Simulation summary

- HgTeSe2 [No. 12]: HSE06+D3 volume 28 Å³/atom
- Co7Cu3 [Amm2]: EAM (force field) volume 11 Å³/atom
- Pb2Sn2Se3Te [No. 38]: r2SCAN+rVV10 volume 29 Å³/atom
- barium zinc oxide (BaZnO2) [No. 33]: r2SCAN volume 17 Å³/atom; vs experiment: BaZnO2 (P3121): volume = 17.00 Å³/atom (diffraction)
- RbNaHg2Br6 [No. 148]: PBEsol volume 36 Å³/atom
- La2ZnPtO6 [No. 148]: HSE06 volume 12 Å³/atom
- Pd6AgZn2 [No. 69]: SOGGA volume 14 Å³/atom
- CdHgSeTe [R3m]: Stillinger-Weber (force field) volume 31 Å³/atom